Formula, Symmetry, Case, Method, Remark, Result, lab value
murashkoite (iron monophosphide), -, +1% isotropic strain within the (001) plane, PET-OMat-S (machine-learned potential), not the ground state, energy relative to the unstrained structure 2.738 meV atom⁻¹; mean in-plane stress (negative in compression) 3.753 GPa, -
Pb2TiSnO6, P4/mmm, at 2.5 GPa, DFT (PBE), doubtful, mh* (harmonic average over directions) 0.498 m0, -
CuRu3, P-6m2, -, DFT (PBE), -, electronic density of states near the Fermi level (within about 0.2 eV) 0.723 states/eV per atom; average electron speed at the Fermi level 5.173 10⁵ m/s, -
C6PbSi5, P3m1, -, PET-MAD-S 1.6 (machine-learned potential), -, heat of formation 0.12 eV atom⁻¹, -
GeN4Si2, Pm, -2% isotropic strain within the (001) plane, PET-OMat-S (machine-learned potential), -, mean atomic volume 11.0 A^3/atom, -
GeO8PbSi2, C2, -, DFT (PBEsol), -, conduction-band effective mass 0.75 m0, -
Cd7Sn, P4/mmm, -, MACE-MPA-0 (machine-learned potential), -, heat of formation 0.02 eV atom⁻¹, -
As2In4NP, Pm, uniaxially strained by -2.4% along [010], DFT (PBE), -, energy relative to the unstrained structure 3.597 meV atom⁻¹; uniaxial stress σ (positive in tension) -1.754 GPa, -
Bi2FeO6Sc, R3, -, DFT (PBEsol), -, mean atomic volume 12.9 A^3/atom, -
Al2As3In4Sb3, Cm, at the lattice parameters of In4Al2P3Sb3, r2SCAN meta-GGA, -, mean nearest-neighbour distance 2.584 Å; ⟨d⟩ from the As site to its 4 NNs 2.558 Å, -
diamond cubic silicon, -, -, r2SCAN+rVV10, -, incompressibility 99 GPa, bulk modulus = 98.8 GPa (diamond)
Zr4C3N, Pm-3m, on the lattice of Ti4C3N, r2SCAN meta-GGA, -, incompressibility 593 GPa, -
AlBi2In, P3m1, at the lattice parameters of InGaBi2, r2SCAN meta-GGA, -, calculated bandgap 0.00 eV, -
K3Nb2O9Ta, P4mm, -, MACE-MPA-0 (machine-learned potential), -, heat of formation -2.67 eV atom⁻¹, -
Heusler MnRu2Si, Fm-3m, -, DFT (PBEsol), -, heat of formation -0.44 eV atom⁻¹, -
AgBiNi3, P-6m2, -, MACE-MPA-0 (machine-learned potential), without LO-TO splitting, top zone-centre optical mode 222 cm⁻¹, -
Ni3Pd, Fm-3m, -, DFT-LDA, -, magnetization M 0.47 Bohr magnetons per atom, "Ni0.75Pd0.25 (alloy, Fm-3m): saturation moment per atom = 0.59 μB"
CdSnO3, R32, -, PBEsol+D3, doubtful: it includes the strain energy of another functional's geometry, heat of formation -1.54 eV atom⁻¹, -
rutile titanium dioxide, P42/mnm, -, DFT-LDA, doubtful: it includes the strain energy of another functional's geometry, heat of formation -3.42 eV atom⁻¹, "formation enthalpy = -3.261 eV/atom (rutile, 298 K)"
BInNP, P-6m2, -, DFT-LDA, -, conduction-band effective mass 0.21 m0, -
Au3Co3Fe2, P-4m2, -, DFT (PBE), -, magnetization M 1.36 Bohr magnetons per atom, -
B2AsSb, P3m1, -2.4% biaxial strain in the (0001) plane, PET-OMAD-S (machine-learned potential), -, energy relative to the unstrained structure 15.70 meV atom⁻¹; mean in-plane stress (negative in compression) -7.076 GPa, -
La2O6RuTi, Fm-3m, at the lattice parameters of La2RuAlO6, DFT-LDA, -, mean nearest-neighbour distance 2.045 Å; ⟨d⟩ from the Ti site to its 6 NNs 1.874 Å, -
sudburyite (palladium antimonide), P63/mmc, P63/mmc before relaxation, DFT (PBE), -, heat of formation -0.43 eV atom⁻¹, -